According to RS-DDH+SOC, CdZn4Se2Te3 (R3m) has a computed direct band gap of 1.207 eV.

According to QSGW, InAl3N4 (P3m1) has a computed direct band gap of 3.449 eV.

According to r2SCAN meta-GGA, KCaBiI6 (#149) (ε_biax = +1.6% in the (0001) plane, all other strains zero) has a computed direct band gap of 3.241 eV.

According to HISS, HgO (mercury monoxide) (#87) has a computed direct band gap of 3.225 eV.

According to TPSSh, ordered Cd0.25Zn0.75Te (#215) has a computed direct band gap of 1.791 eV.

According to r2SCANh, PbSn4SeTe4 (#107) (ε_biax = +3% in the (100) plane, all other strains zero) has a computed direct band gap of 0.762 eV.

At the r2SCAN meta-GGA level, CsInI2 (#15) shows a computed direct band gap of 2.646 eV.

According to SCAN, MgIn2HfO6 (#146) (-3% [11-20] uniaxial strain) has a computed direct band gap of 3.219 eV.

According to evGW@r2SCAN, CaLi2SiSTe3 (#8) has a computed direct band gap of 2.704 eV.

According to HSE06 hybrid DFT, Rb2PdAsP (#11) (under biaxial strain of -2.4% in the (001) plane) has a computed direct band gap of 1.716 eV.

At the SOGGA level, LiHfPdGa (#216) (at the lattice parameters of LiTiPdGa) shows a computed direct band gap of 1.741 eV.

At the r2SCAN meta-GGA level, β-Ga2Se3 (Cc) (+1.6% biaxial strain in the (001) plane) shows a computed direct band gap of 1.574 eV. Experimentally, unstrained Ga2Se3 (β, Cc) has a band gap of 1.98 eV (300 K, electrical).

According to DD-RSH-CAM, antifluorite Rb2S (Fm-3m) has a computed direct band gap of 4.532 eV.

At the TASK level, Sb4AlNAs4 (#82) (remark: doubtful: the gap is so narrow that the bands may be crossed or inverted) shows a computed direct band gap of 0.325 eV.

According to r2SCAN0, NaLiZnS2 (#156) has a computed direct band gap of 4.093 eV. As measured, NaLiZnS2 (alloy, P-3m1) has a band gap of 3.41 eV (UV-Vis transmission).

At the SOGGA11-X level, Cd3HgSTe3 (#156) (-0.5% [11-20] uniaxial strain) shows a computed direct band gap of 2.089 eV, an E_strain of 0.156 meV per atom and a uniaxial stress (tension positive) of -0.243 GPa.